DFT results

C₅Nb₂Si₃ in #119, (001) in-plane biaxial strain of -1.2% by r2SCAN meta-GGA => mean atomic volume 11.7 Å³/atom
SnO₂ (tin dioxide) in #227 by HSE06 hybrid DFT => mean atomic volume 14.8 Å³/atom; vs experiment: SnO2 (P42/mnm): volume 11.97 Å³/atom (diffraction)
CP₅Ta₆ in #38 by optPBE-vdW => mean atomic volume 17.2 Å³/atom
MgV2P2O10 in C2/m, +2% uniaxial strain along [010] by DFT (PBEsol) => mean atomic volume 11.8 Å³/atom